First-principles data

1. O₂W in P6₃/mmc, no. 194: optB88-vdW mean atomic volume 11.5 Å³/atom; vs measured: O2W (P21/c): volume 11.09 Å³/atom (diffraction)